Compound, Symmetry, Case, Method, Remark, Result, measured
YNi2Si2, I4/mmm, "(100) facet, 5.9 Å thin film", r2SCAN meta-GGA, doubtful, density of states within about 0.2 eV of the Fermi energy 0.565 states/eV per atom, -
lonsdaleite (C), P63/mmc, "(0001) surface, 8.3 Å film, hydrogen-capped", DFT (PBEsol), -, nucleus-to-nucleus film thickness excluding hydrogen atoms 6.724 Å; shortest distance between non-H atoms 1.525 Å, -
CoPt2Ni, Pmmm, -, BLYP, -, total magnetic moment per atom 0.79 Bohr magnetons per atom, -
In5NP3As, Imm2, "(010) surface, 6.1 Å film", DFT (PBEsol), -, ionization energy 4.76 eV, -
MnS2 (manganese disulfide), Fd-3m, "(001) facet, 9.3 Å thin film", DFT (PBEsol), -, workfunction 5.57 eV, -
W2Mo, Cmme, "(110) facet, 3.8 Å thin film", PET-MAD-S 1.6 (machine-learned potential), -, γ_surf 3.48 J m-2, -
SnPt2S2Se4, C2, "two-dimensional crystal, 2-layer stack", r2SCAN+D3(BJ), doubtful, effective mass of electrons 1.49 m₀, -
beta-GaS, P63/mmc, "neutral S vacancy, under +0.8% of biaxial strain in the (0001) plane, 32-atom cell, Ga-rich", PET-OMat-S+D3(BJ) (machine-learned potential), -, formation energy 1.68 eV, -
HfGeSi2O8, Pmmm, -, DFT (PBEsol), doubtful: it includes the strain energy of another functional's geometry, E_form -2.48 eV atom⁻¹, -
Rb2PtC2, P-3m1, "(11-20) facet, 5.5 Å thin film", DFT (PBE), -, ionization energy 1.19 eV, -
orthorhombic platinum silicide, Pnma, -, DFT (PBEsol), -, lattice parameter a 5.581 Å; b-axis lattice constant 3.607 Å; lattice parameter c 5.942 Å; ρ 12.40 g/cm^3; mean nearest-neighbour (NN) spacing 2.426 Å; smallest interatomic separation 2.426 Å, "a = 5.595, b = 3.603, c = 5.932 Å (diffraction, on the paper's own axes), density 12.4 g/cm³ (MnP type)"
InGa2P3, P3m1, -, PBE+D3(BJ), doubtful: it includes the strain energy of another functional's geometry, E_form -0.29 eV atom⁻¹, -
zinc-blende GaN, F-43m, "(110) surface, 4.9 Å film", HSE06@PBE, -, theoretical energy band gap 2.42 eV, "bulk GaN (zincblende, F-43m): band gap 3.3 eV (0 K, direct)"
RuCuAl4, R-3m, "(11-20) surface, 6.1 Å film", DFT (PBE), -, density of states within about 0.2 eV of the Fermi energy 0.618 states/eV per atom, -
V2STe2, P-6m2, "(11-20) facet, 3.8 Å thin film", MACE-MPA-0 (machine-learned potential), -, γ_surf 0.48 J m-2, -
diamond cubic tin, -, "neutral Li interstitial, 32-atom host supercell, chemical potentials taken from the elemental phases", PET-OMAD-S (machine-learned potential), -, formation energy -0.61 eV, -
RhCoAl2, P4/mmm, "neutral vacant Rh site, 32-atom host supercell, chemical potentials taken from the elemental phases", rSCAN, doubtful: it includes the strain energy of another functional's geometry, formation energy 2.46 eV, -
RuCoAl2, Fm-3m, "neutral Al on the Ru site, periodic cell with 32 atoms", DFT (PBEsol), -, density of states within about 0.4 eV of the Fermi energy 0.372 states/eV per atom, -
orthorhombic tungsten diphosphide, -, "(010) facet, 5.6 Å thin film", SevenNet-l3i5 (machine-learned potential), -, γ_surf 0.61 J m-2, -
Cs2PdF6, Fm-3m, "Ag substituting for Pd, 1 of 4 replaced", DFT (PBEsol), -, lattice parameter a 8.964 Å; average nearest-neighbor distance at the 6-coordinate dopant site 1.981 Å; change in average atomic volume 0.403 %, -
MnPdNiAl, P4mm, "(110) facet, 8.3 Å thin film", WC, -, workfunction 4.52 eV, -
Rb2SnF6 (rubidium hexafluorostannate), P-3m1, "(11-20) facet, 9.3 Å thin film", r2SCAN meta-GGA, -, ionization energy 8.63 eV, -
HfZrSe2Te2, Pm, "neutral vacant Zr site, 24-atom host supercell, chemical potentials taken from the elemental phases", PET-OMAD-S (machine-learned potential), doubtful: it includes the strain energy of another functional's geometry, formation energy 4.95 eV, -
Sr2TiSnO6, I4/m, "Sb substituting for Sn, 1 in 4", DFT (PBE), doubtful, total spin magnetic moment of the cell 0.108 μB; largest on-site spin moment 0.025 μB, -
Ge5Si3, P3m1, "neutral vacant Si site (site 1 of 3), 32-atom supercell, Ge-rich conditions", DFT (PBEsol), doubtful, formation energy 2.21 eV, -
SnGe2SiO8, Imm2, -, HSE06@PBE, -, theoretical largest gap near EF 3.733 eV; theoretical HOMO-LUMO gap 3.733 eV, -
NbO2, P63/mmc, -, PBE+D3(BJ), -, volume 12.0 Å³ per atom, NbO2 (I41/a): volume 11.72 Å³/atom (diffraction)
NbWCSi, Pmm2, "N substituting for C, N doping level: 25%", r2SCAN+rVV10, -, density of states within about 0.4 eV of the Fermi energy 0.385 states/eV per atom, -
LiH2N, C2, "O substituting for N, 1 of 8 replaced", DFT (PBEsol), "doubtful: the moment doesn't fit the electron count, so bands are partly filled on this k-mesh", theoretical largest gap near EF 2.247 eV; theoretical HOMO-LUMO gap 0.000 eV, -
Li2PdAl, F-43m, "neutral Al vacancy, 64-atom cell", DFT (PBE), -, density of states within about 0.4 eV of the Fermi energy 0.371 states/eV per atom, -
GeS2O6, P2_1/c, -, SevenNet-l3i5 (machine-learned potential), -, E_form -1.19 eV atom⁻¹, -
Ta2O5 (tantala), Cmmm, "(010) facet, 6.5 Å thin film", DFT (PBEsol), -, mean nearest-neighbour (NN) spacing 1.926 Å; slab thickness between the outermost nuclei 4.527 Å; smallest interatomic separation 1.879 Å, -